Computed values

We ran r2SCAN+SOC on Ti7Mo intermetallic in P4/mmm and found that its volume per atom is 17.0 Å³ per atom. We ran r2SCAN+rVV10 on Rh2I5Br in Cm and found that its average electron effective mass is 0.88 m_e. We ran DFT (r2SCAN) on lithium silver indium chloride (LiAg2InCl6) in R3 (in the LiAg2BiCl6 lattice) and found that its theoretical band gap is 2.42 eV. When rubidium lanthanum bismuth selenide (Rb2LaBiSe4) in P2/m (under an applied pressure of 1 GPa) is calculated with hybrid DFT (HSE06) (remark: doubtful), the average electron effective mass is 0.33 m_e. We ran DFT-PBEsol on Sc2AuIn8 intermetallic in P4/mmm and found that its compression modulus is 68 GPa. When TiPtAg2 in P21/m (on the lattice of TiPtCo2) is calculated with DFT (LDA), the average DOS within approximately ±0.2 eV of the Fermi level is 0.547 states/eV per atom. We ran Stillinger-Weber (force field) on Hg3ZnS2Te2 in P3m1 and found that its compression modulus is 55 GPa. We ran mTASK on ScNbRuIn in P4mm and found that its average DOS within approximately ±0.2 eV of the Fermi level is 0.687 states/eV per atom and its average Fermi velocity is 2.666 10⁵ m/s. We ran DFT (r2SCAN) on strontium cobalt palladium oxide (SrCoPdO6) in P-31m ([0001] axis strained uniaxially by -2%) and found that its unit-cell parameter a is 5.022 angstrom, its unit cell dimension c is 10.65 angstrom, its ρ_calc is 4.982 g/cm3, its average nearest-neighbour interatomic distance is 1.959 angstrom, its shortest bond length from Co to its first coordination sphere is 1.846 angstrom and its distance from cobalt to the furthest atom in its first coordination sphere is 1.846 angstrom. When CrZn intermetallic in P4/nmm (udud magnetic order) is calculated with rMS-RPBEl, the net spin moment is 0.00 μB per atom. When tantalum disulfide in R-3m ([0001] axis strained by +2%, remaining dimensions unchanged) is calculated with DFT (LDA), the average DOS within approximately ±0.2 eV of the Fermi level is 0.539 states/eV per atom. When lead zirconium oxide (Pb2Zr3O8) in C2/m is calculated with HLE16, the harmonic mean of the directional hole effective masses is 1.004 m_e. When AgPt2CoAl4 intermetallic in Cmmm is calculated with PBEsol+DMFT, the maximum dynamically screened moment of a d shell in the paramagnetic state is 0.327 Bohr magnetons, the largest instantaneous d-shell magnetic moment is 1.378 Bohr magnetons and the quasiparticle mass enhancement 1/Z is 1.306. When NbW3Se6Te2 in P-6m2 ([1-100] axis strained by +1.6%, remaining dimensions unchanged) is calculated with HSE06+D3(BJ), the theoretical band gap is 0.00 eV. We ran DFT (r2SCAN) on CdAl2B6 in P6/mmm and found that its theoretical band gap is 0.00 eV. When CsRbRuCl4Br2 in I-4m2 is calculated with PBEsol+DMFT, the maximum dynamically screened moment of a d shell in the paramagnetic state is 1.728 Bohr magnetons and the largest instantaneous d-shell magnetic moment is 2.118 Bohr magnetons. When SrMg2Ag4 intermetallic in I4/mmm ([110] axis strained uniaxially by +2%) is calculated with DFT (r2SCAN), the unit-cell parameter a is 7.273 angstrom, the unit cell dimension c is 5.675 angstrom, the ρ_calc is 6.283 g/cm3, the average nearest-neighbour interatomic distance is 2.862 angstrom, the shortest bond length from Ag to its first coordination sphere is 2.807 angstrom and the distance from silver to the furthest atom in its first coordination sphere is 3.491 angstrom. We ran RPA@PBEsol on Os3Al in Fm-3m (remark: doubtful: it includes the strain energy of another functional's geometry) and found that its formation energy per atom is 0.27 eV per atom. When Ni7Co in R-3m is calculated with hybrid DFT (HSE06), the net spin moment is 0.94 μB per atom. When Y2Pd6In intermetallic in P-3m1 is calculated with hybrid DFT (HSE06), the theoretical band gap is 0.00 eV. We ran DFT (r2SCAN) on Pd2AgCu3 intermetallic in I4/mmm and found that its unit-cell parameter a is 4.246 angstrom, its unit cell dimension c is 18.03 angstrom, its ρ_calc is 10.45 g/cm3, its average nearest-neighbour interatomic distance is 2.587 angstrom and its shortest distance between palladium and a neighbouring atom is 2.570 angstrom. We ran DFT-PBEsol on Ru6Sn5P in Immm and found that its volume per atom is 15.7 Å³ per atom. We ran hybrid DFT (HSE06) on Hf4NiPd7Pb4 intermetallic in P-43m and found that its formation energy per atom is -0.61 eV per atom. When cinnabar-type cadmium telluride is calculated with Stillinger-Weber (force field), the volume per atom is 32.1 Å³ per atom. When CdTe (F-43m) is measured, the volume is 34.01 Å³/atom (diffraction). When Mg3ZnSTe3 in R3m is calculated with hybrid DFT (HSE06), the average electron effective mass is 0.19 m_e. When sodium lanthanum niobium oxide (NaLaNb2O6) in P4/mmm is calculated with MS2, the average DOS within approximately ±0.2 eV of the Fermi level is 0.283 states/eV per atom. We ran PET-OMAD-S (machine-learned potential) on Au3InSnBi in R3 and found that its lowest zone-center optical phonon frequency (negative if imaginary) is 31.94 1/cm. We ran PET-MAD-S 1.6 (machine-learned potential) on V2Ga3 in P-1 (remark: without LO-TO splitting) and found that its maximum zone-center phonon frequency (no LO-TO splitting) is 281 1/cm. When beta-TeO2 in Pbca (-3% biaxial strain in the (001) plane) is calculated with HSE06+D3, the distance from tellurium to the furthest atom in its first coordination sphere is 2.122 angstrom and the strain along the (001) plane normal is 2.624 %. We ran hybrid DFT (HSE06) on La3Rh2NiSn3 intermetallic in P-62m (remark: without LO-TO splitting) and found that its maximum zone-center phonon frequency (no LO-TO splitting) is 190 1/cm. We ran HSE12 on Y2PdMn3Ga4 intermetallic in P-4m2 and found that its average DOS within approximately ±0.2 eV of the Fermi level is 0.323 states/eV per atom, its spin polarization near the Fermi level is 15.90 % and its largest local magnetic moment (spin contribution) is 4.406 Bohr magnetons. We ran MACE-MPA-0 (machine-learned potential) on zirconium tungsten oxide (Zr7W6O30) in P3 (in the Ti7W6O30 lattice) (remark: without LO-TO splitting) and found that its maximum zone-center phonon frequency (no LO-TO splitting) is 890 1/cm.